First-principles data

crystal & space group & case & functional & remark & result & measured \\
\hline
graphite (C) & P6$_{3}$/mmc & two-dimensional structure, layer count 2 & hybrid DFT (HSE06) & doubtful & work function 4.3 eV & C (graphene, P63/mmc): work function = 4.34 eV (monolayer, film) \\
TiZrCN & P4/mmm & Mo substituting for Ti, 1 in 8 & DFT-PBEsol & - & density of states within about 0.4 eV of the Fermi level 0.336 states/eV per atom & - \\